Calculated properties

We ran PBE+D3 on InAl3P2As2 (space group R3m) (at 1 GPa) and found that its calculated minimum direct band gap is 1.762 eV. When Ti₂TaNbW₄ (space group P2/m) is calculated with DFT (PBE), the density of states within about 0.2 eV of the Fermi energy is 1.145 states/eV per atom. When an atomically thin sheet of molybdenum diselenide is calculated with DFT (r2SCAN), the electron affinity (EA) is 4.07 eV. We ran DFT (r2SCAN) on SiC (space group I212121) and found that its elastic-constant Debye temperature TD is 1002 K. When SiC (3C, F-43m) is measured, the Debye temperature is 1200 K (quoted as acoustic-phonon Debye temperature, approximate). We ran DFT (LDA) on SnPbSTe (space group Pmn2₁) (on the lattice of SnCdSTe) (remark: doubtful: the gap is so narrow that the bands may be crossed or inverted) and found that its calculated minimum direct band gap is 0.613 eV. When tetratantalum hafnium pentacarbide (space group C2/m) (-1.6% uniaxial strain along [010]) is calculated with DFT (PBEsol), the maximum first-shell bond length around hafnium is 2.261 Å and the mean strain normal to the load axis is 0.387 %. We ran DFT (r2SCAN) on Fe₂CoMo₃O₁₂ (space group Cmm2) and found that its largest local magnetic moment (spin contribution) is 4.090 Bohr magnetons. When Mg3CdZn2S6 (space group Pm) is calculated with vdW-DF-cx, the average electron effective mass is 0.20 m_0. We ran DFT (PBE) on TaNbCN (space group P6̄) (+1.5% biaxial strain in the (11-20) plane, other dimensions held) and found that its average distance from each atom to its closest neighbor is 2.121 Å, its shortest N–neighbor distance in the first coordination shell is 2.039 Å and its maximum first-shell bond length around nitrogen is 2.272 Å. We ran DFT (PBE) on B1 magnesia (+4.5% biaxial strain in the (111) plane) (remark: without LO-TO splitting) and found that its highest phonon wavenumber at q = 0 (without LO–TO splitting) is 299 cm⁻¹. As measured, unstrained MgO (rocksalt, Fm-3m) has a highest zone-centre phonon of 401 cm⁻¹ (powder, IR absorption). We ran DFT (LDA) on Li₂Ga (space group P6₃/mmc) (on the lattice of Ti2Ga) and found that its calculated band-gap energy is 0.00 eV. When delafossite LuAgO₂ (space group R3̄m) (+1% uniaxial strain along [11-20]) is calculated with DFT (PBEsol), the lowest ω_opt(Γ) (< 0 if imaginary) is 77.95 cm⁻¹, the direction-averaged optical dielectric constant is 5.357 and the zero-frequency electronic refractive index (directional average) is 2.314.